Computed values

formula  symmetry  case  experiment  method  calculated electronic band gap [eV]
LuLaRu6Si4  P6/mmm  at 3 GPa  -  PW91  0.0
Ga2TeSe  P-6m2  at 4 GPa  GaTe0.5Se0.5 (alloy, monoclinic, C2/m): band gap = 1.8 eV (nanostructure, photoluminescence)  PBEsol+D3  0.2